Ag3Al5 (space group Amm2) (+0.75% uniaxial strain along [001]) was studied in EAM (force field), where its strain-induced change in total energy equals 0.230 meV/atom and its σ (uniaxial, tension positive) equals 0.570 GPa.

Within r2SCAN, wurtzite CdTe (space group P6_3mc, hexagonal) (relaxed from Cmc2_1) is found to have a θ_D from elastic constants of 158.2 K. Experimentally, CdTe (F-43m) has a Debye temperature of 162.7 K (single crystal, from elastic constants).

Within PBE, cubic TiSrO3 ((001)-plane biaxial strain: +4.5%) (remark: without LO-TO splitting) is found to have an ω_max(Γ) of 504 cm-1. Experiment gives unstrained TiSrO3 (cubic perovskite, Pm-3m) a highest zone-centre phonon of 546 cm⁻¹ (earlier experimental reports).

A two-dimensional (2D) nanosheet of ZnPbTe2 (biaxial in-plane strain ε = +1%) was studied in PBE, where its strain-induced change in total energy equals 1.451 meV/atom and its avg. in-plane σ_2D (tension > 0) equals 0.590 N/m.

Within PBE+D3(BJ), AlBNP (space group P-6m2, hexagonal) (sheared by +3% between the [1-100] and [11-20] axes) is found to have a lowest Γ-point phonon frequency excluding acoustic modes (imaginary reported as negative) of 50.50 cm-1.

Within mBJ, ordered CuIn0.5Al0.5O2 (space group C2/m, monoclinic) (remark: doubtful) is found to have a harmonic mean of the directional hole effective masses of 3.784 mₑ.

Within rev-vdW-DF2, BaBrI (space group P3m1, trigonal) is found to have a cell volume per atom of 45.6 A^3/atom.

GaAlAsSb (space group P3m1) was studied in PET-MAD-S 1.6 (machine-learned potential), where its c44 equals 27.83 GPa.

ZnFePBr (space group Pm, monoclinic) ((100)-plane biaxial strain: +0.8%) was studied in PBE, where its a equals 6.889 angstrom, its b equals 3.479 angstrom, its unit-cell parameter c equals 7.190 angstrom, its ρ equals 5.101 g/cm³, its mean nearest-neighbour distance equals 2.449 angstrom and its shortest P–X distance (X in the first shell) equals 2.300 angstrom.

GaNi3 (space group Fm-3m, cubic) was studied in PBEsol, where its DOS within ~0.2 eV of E_F equals 0.772 states/eV per atom and its average v_F equals 3.102 10⁵ m/s.

Within PBEsol, ordered RbSnCl1.5I1.5 (space group Pmmm, orthorhombic) (1 GPa) is found to have a cell volume per atom of 38.3 A^3/atom.

ZnSiO3 (space group Imm2, orthorhombic) (-2% uniaxial deformation along [010]) was studied in rigid-ion Morse (force field), where its strain-induced change in total energy equals 2.797 meV/atom and its σ (uniaxial, tension positive) equals -4.981 GPa.

Within EAM (force field), Co2PtCuAl2 (space group P-4m2) (remark: doubtful: it relaxed to a cell whose proportions differ from the given one's by over 8%) is found to have a lowest Γ-point phonon frequency excluding acoustic modes (imaginary reported as negative) of 47.61 cm-1.

Within SevenNet-0 (machine-learned potential), ordered CrW0.5Mo0.5N2 (space group Pmm2, orthorhombic) ((001)-plane biaxial strain: +1.5%) is found to have a cell volume per atom of 9.6 A^3/atom.

rock-salt InSb was studied in LDA, where its cell volume per atom equals 27.0 A^3/atom. In experiments on InSb (F-43m), the volume is 33.85 Å³/atom (diffraction).

Within r2SCAN, Ga2AlSbAs2 (space group I-4m2) is found to have a calculated energy gap of 0.69 eV.